r2SCAN predicts that PtTi3 (Pm-3n, cubic) (sheared by +3% between the [001] and [110] axes) has a near-Fermi-level density of states (DOS, window half-width ≈ 0.2 eV) of 1.164 states/eV per atom, a strain energy Es of 2.044 meV atom⁻¹ and a τ of 1.530 GPa.

r2SCAN gives CuIrTi (Cmcm, orthorhombic) (using the ZrIrCu cell parameters) a near-Fermi-level density of states (DOS, window half-width ≈ 0.2 eV) of 0.739 states/eV per atom.

r2SCAN predicts that CaCu4Zn2 (I4/mmm) (on the lattice of CaAg4Zn2) has a near-Fermi-level density of states (DOS, window half-width ≈ 0.2 eV) of 0.330 states/eV per atom.

PBEsol predicts that MgScCu (P-62m) has a near-Fermi-level density of states (DOS, window half-width ≈ 0.2 eV) of 0.936 states/eV per atom.

r2SCAN+SOC predicts that ScLaSbTe (R3m, rhombohedral) has a near-Fermi-level density of states (DOS, window half-width ≈ 0.2 eV) of 0.478 states/eV per atom and an avg. Fermi velocity vF of 5.326 10⁵ m/s.

HISS gives HfPdNiGa (F-43m) a near-Fermi-level density of states (DOS, window half-width ≈ 0.2 eV) of 0.437 states/eV per atom and an avg. Fermi velocity vF of 5.115 10⁵ m/s.

HSE12s gives AlAg2Ba2 (Immm, orthorhombic) a near-Fermi-level density of states (DOS, window half-width ≈ 0.2 eV) of 0.637 states/eV per atom.

vdW-DF-C09 predicts that AuCd5 (P-62m) has a near-Fermi-level density of states (DOS, window half-width ≈ 0.2 eV) of 0.200 states/eV per atom.

r2SCAN+rVV10 gives γ′-Ni3Al (Pm-3m) (+3.6% biaxial strain in the (110) plane) a near-Fermi-level density of states (DOS, window half-width ≈ 0.2 eV) of 0.621 states/eV per atom, an avg. Fermi velocity vF of 2.933 10⁵ m/s, a spin polarisation near the Fermi level of -63.02 % and a largest local magnetic moment (spin contribution) of 0.348 μB. Experiment gives unstrained Ni3Al (cubic Cu3Au type (L1_2), Pm-3m) an ordered moment of 0.075 μB (for Ni, magnetisation).

HSE06 gives AlAg3 (P6_3/mmc, hexagonal) a near-Fermi-level density of states (DOS, window half-width ≈ 0.2 eV) of 0.290 states/eV per atom.

PBEsol predicts that Mg2HfIn (P4/mmm) has a near-Fermi-level density of states (DOS, window half-width ≈ 0.2 eV) of 0.444 states/eV per atom, an avg. Fermi velocity vF of 5.053 10⁵ m/s, a G_VRH of 46.94 GPa, a Young's modulus (Voigt–Reuss–Hill average) of 115.9 GPa, a stiffness matrix element C11 of 117.6 GPa and a stiffness matrix element C12 of 68.54 GPa.

HISS predicts that AuBa (P6_3/mmc, hexagonal) (using the BaIr cell parameters) has a near-Fermi-level density of states (DOS, window half-width ≈ 0.2 eV) of 0.611 states/eV per atom and an avg. Fermi velocity vF of 4.658 10⁵ m/s.

SCAN+rVV10 predicts that ScTa2Ga4 (I4/mmm) has a near-Fermi-level density of states (DOS, window half-width ≈ 0.2 eV) of 0.353 states/eV per atom.

OFR2 predicts that rutile CrO2 (P4_2/mnm, tetragonal) (remark: not the ground state) has a near-Fermi-level density of states (DOS, window half-width ≈ 0.2 eV) of 0.557 states/eV per atom and a largest local magnetic moment (spin contribution) of 1.858 μB.

r2SCAN predicts that Ag2Ti (P6/mmm, hexagonal) has a near-Fermi-level density of states (DOS, window half-width ≈ 0.2 eV) of 0.795 states/eV per atom, an avg. Fermi velocity vF of 4.075 10⁵ m/s, a G_VRH of 39.43 GPa, a Young's modulus (Voigt–Reuss–Hill average) of 106.8 GPa, a stiffness matrix element C11 of 199.8 GPa and a stiffness matrix element C12 of 108.1 GPa.

HSE06 gives RhRuTi2 (Fm-3m, cubic) a near-Fermi-level density of states (DOS, window half-width ≈ 0.2 eV) of 0.620 states/eV per atom and an avg. Fermi velocity vF of 5.125 10⁵ m/s.

PBEsol gives Mg3Ir2Rh (P4/mmm, tetragonal) a near-Fermi-level density of states (DOS, window half-width ≈ 0.2 eV) of 0.770 states/eV per atom, a G_VRH of 63.49 GPa, a Young's modulus (Voigt–Reuss–Hill average) of 166.4 GPa, a stiffness matrix element C11 of 188.8 GPa, a stiffness matrix element C12 of 123.8 GPa and a stiffness matrix element C13 of 125.9 GPa.

HISS predicts that Hf2ZrGa3 (Cmmm) (+2.25% biaxial strain in the (001) plane, other dimensions held) has a near-Fermi-level density of states (DOS, window half-width ≈ 0.2 eV) of 0.517 states/eV per atom, a strain energy Es of 15.41 meV atom⁻¹ and an avg. in-plane stress (+ = tension) of 5.644 GPa.

LDA gives Pt2NbMn (P4/mmm, tetragonal) a near-Fermi-level density of states (DOS, window half-width ≈ 0.2 eV) of 0.491 states/eV per atom, an avg. Fermi velocity vF of 4.039 10⁵ m/s, a spin polarisation near the Fermi level of -24.15 % and a largest local magnetic moment (spin contribution) of 2.078 μB.

PBEsol predicts that PtCo3N (Pm-3m, cubic) (biaxially strained by -2% in the (001) plane) has a near-Fermi-level density of states (DOS, window half-width ≈ 0.2 eV) of 1.039 states/eV per atom, a spin polarisation near the Fermi level of -57.34 %, a largest local magnetic moment (spin contribution) of 1.500 μB, a strain energy Es of 14.07 meV atom⁻¹ and an avg. in-plane stress (+ = tension) of -11.05 GPa.

PBEsol gives Pd7Ti (I4/mmm, tetragonal) a near-Fermi-level density of states (DOS, window half-width ≈ 0.2 eV) of 0.891 states/eV per atom, a G_VRH of 74.70 GPa, a Young's modulus (Voigt–Reuss–Hill average) of 199.7 GPa, a stiffness matrix element C11 of 257.4 GPa, a stiffness matrix element C12 of 180.8 GPa and a stiffness matrix element C13 of 171.8 GPa.

PBEsol predicts that AgPdO2 (Pmmm) (on the lattice of AgCuO2) has a near-Fermi-level density of states (DOS, window half-width ≈ 0.2 eV) of 0.386 states/eV per atom and an avg. Fermi velocity vF of 3.424 10⁵ m/s.

MS-PBEl gives NbPdGe (P-62m) a near-Fermi-level density of states (DOS, window half-width ≈ 0.2 eV) of 0.811 states/eV per atom.

TASK gives RhIr5 (P4/mmm, tetragonal) a near-Fermi-level density of states (DOS, window half-width ≈ 0.2 eV) of 0.907 states/eV per atom.

PBEsol predicts that WAs2 (C2/m, monoclinic) (+1% uniaxial deformation along [010]) has a near-Fermi-level density of states (DOS, window half-width ≈ 0.2 eV) of 0.388 states/eV per atom, a strain energy Es of 1.086 meV atom⁻¹ and a uniaxial stress (tension positive) of 1.984 GPa.

LDA predicts that GaInAg (Ima2, orthorhombic) (using the AgInSn cell parameters) has a near-Fermi-level density of states (DOS, window half-width ≈ 0.2 eV) of 0.420 states/eV per atom.

r2SCAN gives In4NiIr (P4/mmm, tetragonal) (using the IrNiSn4 cell parameters) a near-Fermi-level density of states (DOS, window half-width ≈ 0.2 eV) of 0.455 states/eV per atom.

r2SCAN predicts that RuMoGe (P-6m2, hexagonal) has a near-Fermi-level density of states (DOS, window half-width ≈ 0.2 eV) of 0.348 states/eV per atom, an avg. Fermi velocity vF of 5.424 10⁵ m/s, a direction-averaged Drude plasma frequency of 4.855 eV, a Drude ħω_p (ab-plane component) of 4.976 eV, a Drude ħω_p (c-axis component) of 4.604 eV and a product of resistivity and electron mean free path, averaged over directions of 13.99 10⁻¹⁶ Ω m².

HISS predicts that InNi2 (Fd-3m, cubic) has a near-Fermi-level density of states (DOS, window half-width ≈ 0.2 eV) of 0.611 states/eV per atom.

PBEsol gives AgPd2W (P4/mmm, tetragonal) (biaxially strained by +0.75% in the (001) plane) a near-Fermi-level density of states (DOS, window half-width ≈ 0.2 eV) of 0.447 states/eV per atom, an avg. Fermi velocity vF of 5.674 10⁵ m/s, a strain energy Es of 1.586 meV atom⁻¹ and an avg. in-plane stress (+ = tension) of 2.335 GPa.

MS-B86bl gives CuSiSO2 (Pmc21) (at 4 GPa) a near-Fermi-level density of states (DOS, window half-width ≈ 0.2 eV) of 0.294 states/eV per atom, a spin polarisation near the Fermi level of -71.58 % and a largest local magnetic moment (spin contribution) of 0.261 μB.

optB86b-vdW gives W2HfTa3 (P4/mmm, tetragonal) a near-Fermi-level density of states (DOS, window half-width ≈ 0.2 eV) of 1.029 states/eV per atom.